SCAN gives CsAgF3 perovskite (I4/mcm) a density of states within about 0.4 eV of the Fermi level of 0.240 states/eV per atom.
BLYP predicts that a Sn atom occupying an As lattice site (SnAs) (8-fold site) in tetragonal As3 Cs1 Cu4 (P4/mmm) (site fraction 1/12) has a density of states within about 0.4 eV of the Fermi level of 0.464 states/eV per atom.
rVV10 predicts that a neutral vacancy on the Zr sublattice (VZr) in cubic zirconium nitride (32-atom supercell) has a density of states within about 0.4 eV of the Fermi level of 0.327 states/eV per atom.
optB88-vdW gives a S atom occupying a C lattice site (SC) in hexagonal C1 Re2 (P6_3/mmc) (site fraction 1/8) a density of states within about 0.4 eV of the Fermi level of 0.281 states/eV per atom.
WC gives monoclinic C3 Ta1 W2 (Pm) a density of states within about 0.4 eV of the Fermi level of 0.465 states/eV per atom.
r2SCAN meta-GGA gives a Ce atom occupying a Mg lattice site (CeMg) in β-MgPd3 (Pm-3m) (Ce doping level: 11.1%) a density of states within about 0.4 eV of the Fermi level of 0.756 states/eV per atom.
rev-vdW-DF2 predicts that a neutral vacancy on the Te sublattice (VTe) (site 4 of 4) in monoclinic ordered W0.5Mo0.5Te2 (P2_1/m) (24-atom supercell) has a density of states within about 0.4 eV of the Fermi level of 0.339 states/eV per atom.
DFT (PBEsol) gives trigonal Nb1 S3 Te1 W1 (P3m1) (remark: doubtful) a density of states within about 0.4 eV of the Fermi level of 0.481 states/eV per atom.
DFT (PBE) gives trigonal C2 Hf1 Mo1 (P-3m1) a density of states within about 0.4 eV of the Fermi level of 0.410 states/eV per atom.
RPBE predicts that a N atom occupying an O lattice site (NO) (next to 1 Mg and 3 Mo) in hexagonal Mg2 Mo3 O8 (P6_3mc) (site fraction 1/16) (remark: doubtful: the cell's symmetry or starting geometry may have kept it from a lower structure) has a density of states within about 0.4 eV of the Fermi level of 0.205 states/eV per atom.
DFT (PBEsol) gives a neutral vacancy on the Ti sublattice (VTi) in trigonal N1 Ti1 W1 (P3m1) (27-atom supercell) (remark: doubtful: the average over energy may be far from the value at the Fermi level itself, and can even change the other way) a density of states within about 0.4 eV of the Fermi level of 0.403 states/eV per atom.
PW91 predicts that hexagonal Ge2 Mn6 Sn4 Y1 (P6/mmm) has a density of states within about 0.4 eV of the Fermi level of 0.570 states/eV per atom, a spin polarisation near the Fermi level of -12.75 % and a largest spin moment on one atom of 2.191 μB. Experimentally, Ge2 Mn6 Sn4 Y1 (P6/mmm) has an ordered moment of 2.19 μB (hexagonal, Ge on 2c, single crystal, for Mn, 1.5 K, single-crystal neutron diffraction).
DFT (PBE) predicts that a neutral vacancy on the Mn sublattice (VMn) in Heusler MnAu2Al (32-atom supercell) has a density of states within about 0.4 eV of the Fermi level of 0.425 states/eV per atom, a spin polarisation near the Fermi level of -28.78 %, a net spin moment of the cell of 27.31 μB and a largest spin moment on one atom of 3.797 μB.
DFT (PBEsol) predicts that a Cu atom occupying a Ni lattice site (CuNi) in monoclinic Ni1 Pd1 Pt2 Si4 (Pm) (site fraction 1/4) has a density of states within about 0.4 eV of the Fermi level of 0.295 states/eV per atom.
r2SCAN meta-GGA predicts that Pb substituting for Nb in TaNb2C3 (P-3m1) (1 in 8) has a density of states within about 0.4 eV of the Fermi level of 0.335 states/eV per atom.
DFT (PBE) gives a neutral Ge self-interstitial (Ge(i)) in trigonal Ge7 Pb1 (P3m1) (32-atom supercell) a density of states within about 0.4 eV of the Fermi level of 0.197 states/eV per atom.